First-principles data

Compound  Space group  Case  Theory  Remark  Result  expt.
hcp Ru  P63/mmc  at 6 GPa  DFT (PBEsol)  -  a 2.672 Å; c-axis length 4.231 Å; density 12.83 g cm⁻³; ⟨d_NN⟩ 2.618 Å  Ru (P63/mmc) at ambient pressure: a = 2.704, c = 4.278 Å (powder, X-ray diffraction); Ru (hexagonal, P63/mmc) at ambient pressure: density 12.4 g/cm³
Zr2SrBaO6  #38  -  DFT (PBEsol)  -  V/N 14.4 Å3/atom  -
InAs  -  (001)-plane biaxial strain: +2%, cell clamped out of plane  DFT (PBE)  -  strain energy 6.740 meV atom⁻¹; direction-averaged in-plane stress σ_ip (positive for tension) 2.001 GPa  -
PdAuSn2  P-3m1  -  DFT (PBE)  -  D(E) averaged from about 0.2 eV below to about 0.2 eV above E_F 0.362 states/eV per atom; average electron speed at the Fermi level 9.386 10⁵ m/s  -
CuAl  #166  -1.2% [0001] uniaxial strain  EAM (force field)  -  strain energy 1.224 meV atom⁻¹; σ (uniaxial, tension positive) -2.535 GPa  -
RbK2MnF5  P4/mbm  -  PBE+U  -  V/N 19.3 Å3/atom  -
ZnPdTi2  #123  biaxial ε_∥ = +2%, (001) plane  DFT (PBE)  doubtful  strain energy 2.545 meV atom⁻¹  -
InSbSe2Te  -  sheet  DFT (PBEsol)  -  ⟨d_NN⟩ 2.829 Å; thickness between the outermost atoms 6.670 Å; a 4.045 Å; average nearest-neighbor distance at the 6-coordinate In site 2.806 Å  -
Hf3ZrS3Se5  P3m1  +3.6% biaxial strain in the (0001) plane, other dimensions held  HSE06@PBE  -  theoretical E_g^dir 2.196 eV  -
Zn2CdMg3O6  #8  +1.5% [010] uniaxial strain  DFT (PBEsol)  -  strain energy 0.932 meV atom⁻¹; σ (uniaxial, tension positive) 1.579 GPa  -
Cs2LiSbI6  Fm-3m  +1.5% biaxial strain in the (001) plane  DFT (PBEsol)  without LO-TO splitting  top zone-centre optical mode 232 cm-1  -
TiSiCSn  #160  -  rev-vdW-DF2  -  density 5.257 g cm⁻³; ⟨d_NN⟩ 2.172 Å; a 3.104 Å; c-axis length 23.48 Å; mean first-shell distance at the Ti site 2.657 Å  -
Ni4PtCoMn2  #25  -  PET-OMat-S (machine-learned potential)  -  lowest Γ-point phonon frequency excluding acoustic modes (imaginary reported as negative) 118.8 cm-1  -
Ge  -  -  GFN1-xTB (tight binding)  -  Vickers hardness (empirical model) 5.123 GPa; polycrystalline P-wave velocity 4.816 km s⁻¹; v_t (polycrystal) 2.619 km s⁻¹; Debye temperature Θ_D from the average sound velocity 300.0 K  Knoop hardness 7.65 GPa, longitudinal speed of sound 5.5 km/s (single crystal), transverse speed of sound 3.1 km/s (293 K), Debye temperature 370 K (diamond, 0 K)
Ta2Ba4O9  #176  biaxial ε_∥ = -1.2%, (0001) plane  DFT (PBEsol)  -  V/N 17.2 Å3/atom  unstrained Ta2Ba4O9 (P63/m): volume 17.83 Å³/atom (diffraction)
delafossite AgLuO2  -  -  DFT (PBEsol)  -  low-frequency dielectric constant 11.0  -
Ni2AsSb  P-6m2  at 6 GPa  DFT (PBEsol)  -  D(E) averaged from about 0.2 eV below to about 0.2 eV above E_F 0.474 states/eV per atom; average electron speed at the Fermi level 6.156 10⁵ m/s  -
NiCrAs  #189  biaxial ε_∥ = -3.6%, (0001) plane  DFT (PBEsol)  -  D(E) averaged from about 0.2 eV below to about 0.2 eV above E_F 0.709 states/eV per atom; spin polarization near the Fermi level 26.73 %; largest single-site spin moment (m_max) 2.513 Bohr magnetons; strain energy 25.61 meV atom⁻¹; direction-averaged in-plane stress σ_ip (positive for tension) -9.537 GPa  unstrained NiCrAs (P-62m): ordered moment 1.25 μB (powder, for Cr, neutron diffraction)
MnCo3PtNi3  P-4m2  -  MACE-MPA-0 (machine-learned potential)  -  lowest Γ-point phonon frequency excluding acoustic modes (imaginary reported as negative) 118.7 cm-1  -
WIn6O12  #148  +2% [11-20] uniaxial strain  r2SCAN meta-GGA  -  strain energy 2.270 meV atom⁻¹; σ (uniaxial, tension positive) 3.077 GPa  -
Ag4Zr3Ge2  #189  -  r2SCAN meta-GGA  -  D(E) averaged from about 0.2 eV below to about 0.2 eV above E_F 0.417 states/eV per atom  -
Mg2YbSb2  #164  biaxial ε_∥ = -0.75%, (0001) plane  DFT (PBEsol)  without LO-TO splitting  top zone-centre optical mode 249 cm-1  -
rhombohedral perovskite NbKO3  -  -  HSE06@PBE  -  theoretical E_g^dir 4.985 eV  -
Li2PdSe2  Immm  -  DFT (PBE)  doubtful  low-frequency dielectric constant 22.1  -